hexagonal tantalum heminitride [No. 162] was studied in DFT (r2SCAN), where its √⟨v_F²⟩ equals 5.28 10⁵ m/s, its intraband plasma frequency for a-axis polarisation equals 3.25 eV, its plasma energy along the b direction equals 3.25 eV and its plasma frequency for light polarized along c equals 5.17 eV.
Within r2SCAN+rVV10, ordered Ga0.75Al0.25N [No. 6] is found to have a crystal density of 5.48 g/cc, an energy relative to competing phases of 4 meV per atom and a cohesion energy of 4.95 eV per atom.
Within DFT (r2SCAN), strontium gold sulfide (SrAu2S2) [No. 141] is found to have a bulk modulus of 42 GPa.
Within DFT (r2SCAN), yttrium iridium germanide (YIrGe) [No. 62] is found to have a computed electronic band gap of 0.00 eV.
calcium cadmium arsenide (Ca2CdAs2) [No. 36] was studied in DFT (r2SCAN), where its shear modulus G equals 30 GPa and its E equals 74 GPa.
manganese zirconium oxide (MnZrO3) [No. 161] was studied in r2SCAN, with HSE06's ε∞, where its maximum thickness-mode coupling k_t² for longitudinal bulk acoustic waves equals 0.4 %, its highest longitudinal piezoelectric g constant equals 17.7 mV m/N, its max. harvester FoM e31,f²/ε equals 2.9 GPa and its maximum thickness-shear mode (TSM) coupling k² equals 2.3 %.
intermetallic Ra2Al [No. 12] was studied in optB86b-vdW, where its total magnetic moment per atom equals 0.00 μ_B/atom.
Within DFT (PBEsol), ScRh6SiP3 [No. 174] is found to have an electron-phonon resistivity at 300 K of 103.8 μΩ cm.
Within r2SCAN+rVV10, Ag2HgSnSe4 [Pmn21] is found to have a width of the energy window where the principal components of Re ε differ in sign of 0.00 eV, a chroma C* of 4, a L* value of 60, a CIELAB red–green component of 2, a CIELAB yellow-blue coordinate b* of -4 and an α_sol (flat surface) of 72 %.
hafnium tin oxide (Hf3SnO8) [No. 2] was studied in hybrid DFT (HSE06), where its computed E_g^dir equals 5.69 eV.
strontium arsenide (Sr3As4) [No. 43] was studied in AMSET without the carriers' screening of phonons (r2SCAN's bands fitted to HSE06's, with spin-orbit coupling), where its polar optical phonon (POP) fraction of intrinsic hole scattering at 900 K equals 95 %, its AMSET peak σS² along the most favorable axis divided by σS² along the least favorable axis at equal p-type doping and 900 K equals 4.2, its maximum p-type power factor along the best axis at 900 K from AMSET equals 9.5 μW/(cm K²), its electrical conductivity σ computed with AMSET for 10¹⁹ cm⁻³ hole doping at 900 K equals 4 S/cm and its AMSET carrier mobility at a p-type doping level of 10¹⁹ cm⁻³ and T = 900 K equals 2 cm2/V·s.
intermetallic Pt7In [No. 225] was studied in DFT (r2SCAN), where its total magnetic moment per atom equals 0.00 μ_B/atom.
A-type lanthanum(III) oxide was studied in hybrid DFT (HSE06), where its computed electronic band gap equals 5.28 eV. Experiment gives La2O3 (P-3m1) a band gap of 5.4 eV (single crystal, optical absorption edge).
Within DFT (r2SCAN), Cu6MnTaS8 [F-43m] is found to have a crystal density of 4.48 g/cc, an energy relative to competing phases of 20 meV per atom and a cohesion energy of 4.23 eV per atom.
intermetallic KNa8Ag4 [No. 139] was studied in DFT (r2SCAN), where its total magnetic moment per atom equals 0.00 μ_B/atom.
potassium cerium gold sulfide (KCeAuS3) [No. 63] was studied in hybrid DFT (HSE06), where its computed electronic band gap equals 1.80 eV.